Calculated properties

Compound	Symmetry	Case	observed	Method	Remark	Result
NbW₂MoSe₈	#25	neutral W-site vacancy (site 2 of 2), 24-atom supercell, elemental reference states	-	r²SCAN+rVV10	-	E_f 5.07 eV
Mg6SSe2Te3	Cm	-	-	DFT (PBE)	-	formation energy -1.06 eV/atom
delafossite AgInO2	R-3m	Mg substituting for In, 25% Mg	-	DFT (PBEsol)	-	a 3.227 angstrom; unit-cell edge length c 18.60 angstrom; mean distance between the dopant and its 6 nearest neighbours 2.119 angstrom; relative variation of the volume per atom -4.298 %
tetragonal SrTiO3	I4/mcm	-	a = 5.511, c = 7.796 Å (diffraction)	DFT (PBEsol)	-	a 5.496 angstrom; unit-cell edge length c 7.815 angstrom
CoSi2	P4/mmm	(110) surface, 7.6 Å film	-	DFT (PBEsol)	-	mean NN distance 2.261 angstrom; slab thickness d between the centres of the outermost atoms 5.944 angstrom; shortest nearest-neighbor distance 2.202 angstrom
ordered W₀.₅Mo₀.₅Te₂	#51	-	-	rev-vdW-DF2	-	a 14.08 angstrom; lattice parameter b 3.536 angstrom; unit-cell edge length c 6.125 angstrom; density 8.603 g/cm³; mean NN distance 2.733 angstrom; average layer spacing d_avg 7.042 angstrom
ordered Cd₀.₅Hg₀.₅S (100) surface	#31	12.7 Å thick layer	-	HSE06@PBE	-	theoretical lowest direct bandgap 1.915 eV
CaMg₂Bi₂ (112̄0) surface	#164	7.1 Å thick layer	-	DFT (PBE)	-	EA 3.56 eV
In4AlGa3O12	R3	-	-	PBE+D3	doubtful: it includes the strain energy of another functional's geometry	formation energy -1.88 eV/atom
NiCu4	C2/m	(001) surface, 16.3 Å film	-	r²SCAN+rVV10	doubtful: it includes the strain energy of another functional's geometry	E_surf 2.08 J/m²
Hf₂CN (101̄0) surface	#164	5.4 Å thick layer	-	DFT-LDA	-	E_surf 2.90 J/m²
Ni₂In₃ (0001) surface	#164	10.5 Å thick layer	-	DFT (PBEsol)	-	mean NN distance 2.617 angstrom; slab thickness d between the centres of the outermost atoms 8.946 angstrom; shortest nearest-neighbor distance 2.594 angstrom
LuNbO4	P2/c	neutral Nb vacancy, 24-atom cell	-	r2SCAN meta-GGA	-	mean radial shift ⟨Δr⟩ of the defect's first neighbours (negative if inward) 0.178 angstrom; maximum atomic displacement in the host lattice 0.204 angstrom
Cd₂SnO₄	#55	-	-	PBE+D3	doubtful: it includes the strain energy of another functional's geometry	formation energy -1.32 eV/atom
In₂AlAs₂Sb	#44	-	-	DFT (PBE)	-	lowest optical-branch frequency at the BZ center (negative for an imaginary mode) 43.64 cm-1
TiNbRu₄Al₂	#166	Mo on the Nb site, 1-in-4 replacement	-	r2SCAN meta-GGA	doubtful	density of electronic states g(E) within roughly 0.4 eV on either side of the Fermi level 0.367 states/eV per atom